According to PBEsol, V3PO7 (space group R3m) has a formation energy of -2.24 eV per atom.
According to PBEsol, the point defect Mn_Fe (site 1 of 2) in Fe6AlGe (space group P-6m2) (1-in-18 replacement) has a density of states within about 0.4 eV of the Fermi level of 0.888 states/eV per atom, a spin polarisation near the Fermi level of -9.37 %, a net spin moment of the cell of 36.15 μB and a largest spin moment on one atom of 2.149 μB.
According to GFN1-xTB (tight binding), ordered Ge0.8Si0.2 (space group Cm) has a calculated gap between filled and empty levels of 0.079 eV.
According to r2SCAN+SOC, InSn3Se4 (space group P4/mmm) has a density of states within about 0.2 eV of the Fermi level of 0.191 states/eV per atom.
At the HSE06 level, MgHf2In (space group P4/mmm) shows a density of states within about 0.4 eV of the Fermi level of 0.654 states/eV per atom.
According to r2SCAN+SOC, ordered Ta7W0.5Mo0.5 (space group P4/mmm) has a density of states within about 0.4 eV of the Fermi level of 1.182 states/eV per atom.
According to r2SCAN-L, BaSr2RhO5 (space group Immm) has a net magnetic moment of 0.03 μB per atom.
According to SCAN+rVV10, the (100) surface of CoNi4Al5 (space group C2/m) (t_film = 11.7 Å) has a work function of 4.46 eV.
At the WC level, the (10-11) surface of NbCu2 (space group P6/mmm) (t_film = 10.5 Å) shows a calculated band gap of 0.00 eV.
At the r2SCAN level, the (110) surface of RhAl4Ge (space group I41/amd) (t_film = 4.2 Å) shows a calculated band gap of 0.00 eV.
At the MACE-MPA-0 (machine-learned potential) level, samarium scandate (space group Pnma) shows a volume of 12.9 Å³ per atom. Measurements on SmScO3 (Pnma) find a volume of 12.70 Å³/atom (diffraction).
According to r2SCAN+rVV10, the point defect Pt_Ru in Ru2AlSi (space group P4/mmm) (1-in-16 replacement) (remark: doubtful) has a substitution energy of -0.62 eV.
According to PBEsol, the point defect Mn_Cl (q = 0) in bis(hydrazine)manganese(II) chloride (space group C2/m) (supercell size: 30 atoms, reference: pure elements) has a formation energy of 7.06 eV.
According to WC, the point defect As_C in BaCF (space group C2/m) (1-in-8 replacement) has a net spin moment of the cell of 1 μB and a largest spin moment on one atom of 0.212 μB.
At the LDA level, Si substituting for Sn (site 2 of 3) in Sn3Ge11 (space group R3m) (1 in 9) shows a density of states within about 0.4 eV of the Fermi level of 0.061 states/eV per atom.
According to optB88-vdW, the point defect Sn_Si (q = 0) (site 5 of 7) in Si7GeSn6 (space group Imm2) (supercell size: 28 atoms, reference: pure elements) (remark: doubtful: it includes the strain energy of another functional's geometry) has a formation energy of 0.31 eV.